Computed values

InBr [Cmcm] / HSE06 / calculated minimum direct band gap 1.67 eV [measured: smallest direct gap = 2.33 eV (2 K, polarised reflection)]
ZnKAs [P-6m2] / r2SCAN / calculated minimum direct band gap 0.83 eV